r2SCAN gives monoclinic In3Al2N3P2 (space group Cm) (remark: doubtful: the gap is so narrow that the bands may be crossed or inverted) a calculated E_gap of 0.1 eV.
HSE06 gives thortveitite-type indium digermanate (space group C2/m) (shear strain of +1.5% between the [001] and [010] directions) a calculated Eg^dir of 3.890 eV, a reciprocal of the direction-averaged inverse hole effective mass of 1.397 m_0, an energy difference ΔE with respect to the unstrained lattice of 0.642 meV atom⁻¹ and a shear stress of 1.065 GPa. Experiment gives unstrained In2Ge2O7 (C2/m) a band gap of 4.43 eV.
PBEsol gives trigonal magnesium orthostannate (space group P-3m1) a calculated Eg^dir of 2.017 eV.
r²SCAN+D3(BJ) predicts that trigonal TaW2S2Se4 (space group P3m1) has a mass per unit volume of 8.289 g cm⁻³, a nearest-neighbor distance averaged over all atoms of 2.508 Å, a unit cell dimension a of 3.308 Å, a cell length c of 19.63 Å and an average of the 6 shortest interatomic distances from the W site of 2.531 Å.
LDA gives Ca3Ga2O6 (space group I4/mmm) (remark: doubtful: it includes the strain energy of another functional's geometry) an E_form of -2.8 eV atom⁻¹.
PBEsol predicts that tetragonal NbAlMo6 (space group P4/mmm) has a density of states N(E) averaged over approximately EF ± 0.2 eV of 0.848 states/eV per atom.
PBEsol gives Ti2NbCu6Al3 (space group P4/mmm) (-1% biaxial strain in the (001) plane) an εzz (z normal to the (001) plane) of 1.302 %.
PBEsol gives orthorhombic Co5Ni (space group Cmmm) a net magnetization of 1.4 μB/atom.
HSE06 predicts that trigonal In5AlP4As2 (space group P3m1) ((11-20) in-plane biaxial strain of +3%) has a calculated E_gap of 0.5 eV.
DD-PBE0 predicts that 8H-carborundum ((11-20) in-plane biaxial strain of -1.6%) has a calculated Eg^dir of 3.803 eV. When unstrained SiC (cubic, F-43m) is measured, the smallest direct gap is 6.0 eV (300 K).
HSE06 predicts that rhombohedral Mg3Pt2In2 (space group R-3m) (at the lattice parameters of Mg3Ni2In2) has a C33 of 176.8 GPa, a C44 of 29.41 GPa, a Voigt-Reuss-Hill Poisson ratio ν_VRH of 0.368, a polycrystalline P-wave velocity of 4.432 km s⁻¹, a S-wave velocity of the polycrystalline material of 2.027 km s⁻¹ and a θD from elastic constants of 261.6 K.
PBEsol predicts that monoclinic UCu2P2O10 (space group C2/m) ((010) in-plane biaxial strain of +1%) has a unit cell dimension a of 14.27 Å, a lattice constant b of 5.734 Å, a cell length c of 5.090 Å, a mass per unit volume of 4.906 g cm⁻³, a nearest-neighbor distance averaged over all atoms of 1.652 Å and a shortest bond length from O to its first coordination sphere of 1.521 Å. Measurements on UCu2P2O10 (C2/m) find a = 14.04, b = 5.76, c = 5.028 Å (on the paper's own axes).
AM05 predicts that cubic Ir3GaC (space group Pm-3m) has a density of states N(E) averaged over approximately EF ± 0.2 eV of 0.759 states/eV per atom.
HSE06 gives hexagonal ZrAu2Al (space group P6_3/mmc) a density of states N(E) averaged over approximately EF ± 0.2 eV of 0.352 states/eV per atom.
HSE06 gives tetragonal HfNb3N2 (space group P4mm) a lowest zone-centre optic mode frequency (negative when imaginary) of 117.0 cm⁻¹.
LDA predicts that orthorhombic V2MoSn (space group Ama2) ((010) in-plane biaxial strain of +1.5%) (remark: doubtful: the average over energy may be far from the value at the Fermi level itself, and can even change the other way) has a density of states N(E) averaged over approximately EF ± 0.2 eV of 0.696 states/eV per atom.